Simulation summary

Q: What does GGA-PBEsol give for Ti₃ZrO₈ (Immm) (-1% biaxial strain parallel to (001))?
A: The theoretical smallest direct gap is 2.166 eV.

Q: What does PET-OMat-S (machine-learned potential) give for In₃Ga₅N₈ (P3m1)?
A: The volume is 13.4 Å³/atom.

Q: What does GGA-PBE give for Sn₂Ba₂Se₃Te₃ (P6̄m2) (at a pressure of 2 GPa)?
A: The volume is 31.5 Å³/atom.

Task: estimate the GGA-PBEsol result for Nb₂MoHfN₄ (Pmm2).
Answer: formation energy -1.30 eV/atom

Task: estimate the HSE06@PBE result for GeSi5N8 (I-4) (+2% biaxial strain in the (110) plane).
Answer: theoretical band gap 4.65 eV

Task: estimate the SevenNet-l3i5 (machine-learned potential) result for Ge₁₃Si (R3m) (-3% biaxial strain parallel to (101̄0)).
Answer: volume 22.7 Å³/atom

Q: What does GGA-PBEsol give for VNb₄C₅ (R3̄m)?
A: The density of states within about 0.2 eV of the Fermi level is 0.423 states/eV per atom.

Q: What does PET-MAD-S 1.6+D3(BJ) (machine-learned potential) give for W₄S₇Te (Cm) (uniaxial strain ε = +0.8% along [100])?
A: The energy relative to the unstrained cell is 0.810 meV/atom and the uniaxial stress, positive in tension is 1.697 GPa.

Task: estimate the GGA-PBE result for Mg₂CdO₃ (P3m1).
Answer: theoretical smallest direct gap 1.056 eV

Q: What does GGA-PBEsol give for MgZnSi2O6 (R3)?
A: The lattice constant a is 4.754 Å, the lattice constant c is 13.70 Å, the density is 4.494 g/cm³, the mean distance to the nearest neighbour is 1.818 Å, the shortest distance from O to its first shell of neighbours is 1.766 Å and the longest distance from O to its first shell of neighbours is 2.004 Å.

Q: What does GGA-PBEsol give for InAg₂Mg (Fm3̄m) (using the LiAg₂In cell parameters)?
A: The density of states within about 0.2 eV of the Fermi level is 0.193 states/eV per atom, the mean Fermi velocity is 14.55 10⁵ m/s, the Drude plasma energy (mean over directions) is 7.788 eV and the resistivity times mean free path, ρλ (mean over directions) is 11.55 10⁻¹⁶ Ω m².

Task: estimate the r²SCAN result for Ru₃Mo₂ (P3̄m1) (at a pressure of 2.5 GPa).
Answer: change in volume -0.836 %

Q: What does MACE-MPA-0+D3(BJ) (machine-learned potential) give for HfSeTe (P2/m) (uniaxial strain ε = -1.2% along [100])?
A: The volume is 26.7 Å³/atom.

Q: What does LDA give for WSnO₅ (Pm) ([100], [010] shear strain component = +3.6%) (remark: doubtful: the cells may differ in a second way, such as a distortion that only some of them made, so their differences needn't come from the stated change)?
A: The electron effective mass is 0.51 m_e.

Task: estimate the PET-MAD-S 1.6 (machine-learned potential) result for In₈P₇As (R3) (uniaxial strain ε = -1.2% along [0001]).
Answer: volume 23.9 Å³/atom

Task: estimate the PBE0@PBE result for LuRbAsI (R3m) (at a pressure of 2 GPa).
Answer: theoretical smallest direct gap 3.363 eV

Q: What does MACE-MPA-0 (machine-learned potential) give for HfSc₂SrO₆ (Pmc2₁)?
A: The formation energy is -3.49 eV/atom.

Q: What does GGA-PBE give for ZnMnH₄ (Cmmm)?
A: The magnetic moment is 0.48 μB/atom.

Task: estimate the HSE result for YSc2In2N5 (R-3m).
Answer: theoretical smallest direct gap 3.042 eV

Task: estimate the rVV10 result for Mo₃WTe₈ (Pmm2).
Answer: theoretical smallest direct gap 0.820 eV

Task: estimate the SevenNet-l3i5 (machine-learned potential) result for PtNiGe (I-4m2).
Answer: volume 15.5 Å³/atom

Task: estimate the MACE-MPA-0 (machine-learned potential) result for PtCoFe₆ (P4/mmm) (uniaxial strain ε = -2% along [110]).
Answer: volume 12.4 Å³/atom

Task: estimate the HSE06@PBE result for Na₂Si₂O₅ (Ccc2).
Answer: theoretical band gap 6.28 eV

Task: estimate the r²SCAN result for fluorite-type SiO₂.
Answer: volume 7.7 Å³/atom
Experiment gives SiO2 (P3221) a volume of 13.03 Å³/atom (diffraction).